DFT results

Sc6MnGa5 (Immm); SevenNet-l3i5 (machine-learned potential); energy of formation -0.5 eV/atom
K2CdGeSeS3 (Cm); PET-OMat-S (machine-learned potential); energy of formation -0.8 eV/atom
CaLaSe2 (P4/mmm); SOGGA11 (remark: doubtful: it includes the strain energy of another functional's geometry); energy of formation -2.0 eV/atom
La2Pd4InAl (P-3m1); WC (remark: doubtful: it includes the strain energy of another functional's geometry); energy of formation -0.8 eV/atom
LaAuS2 (C2/m); PBEsol; energy of formation -1.3 eV/atom
Ti3MoWRh (I4/mmm); PBEsol; energy of formation -0.3 eV/atom
titanium monoselenide (P-6m2); HSE06 (remark: doubtful: it includes the strain energy of another functional's geometry); energy of formation -1.3 eV/atom; vs experiment: TiSe (phase not stated): formation enthalpy = -222 kJ/mol (298.15 K, provisional value, uncertainty 42 kJ/mol, phase homogeneity range uncertain, calorimetry)
tetragonal yttrium dicarbide; MACE-MPA-0 (machine-learned potential); energy of formation -0.3 eV/atom; vs experiment: formation enthalpy = -91 kJ/mol (Knudsen effusion mass spectrometry at 2270-2550 K)
Ba6IrO2 (C2/m); SOGGA (remark: doubtful: it includes the strain energy of another functional's geometry); energy of formation -1.1 eV/atom
Ta3Nb4C7 (R-3m); r2SCAN+SOC (remark: doubtful: it includes the strain energy of another functional's geometry); energy of formation -0.7 eV/atom
In4P3As (I212121); WC (remark: doubtful: it includes the strain energy of another functional's geometry); energy of formation -0.2 eV/atom
Zr3Ti2Ag (P4/mmm); r²SCAN; energy of formation 0.0 eV/atom
Mg3ZnW4O16 (C2); GAM (remark: doubtful: it includes the strain energy of another functional's geometry); energy of formation -1.9 eV/atom
V2AuS4 (Imm2); r2SCAN+SOC (remark: doubtful: it includes the strain energy of another functional's geometry); energy of formation -0.9 eV/atom
LaNiBi (F-43m); r²SCAN; energy of formation -0.8 eV/atom
BeCdSn2P4 (I-4); PET-OMat-S+D3(BJ) (machine-learned potential); energy of formation -0.1 eV/atom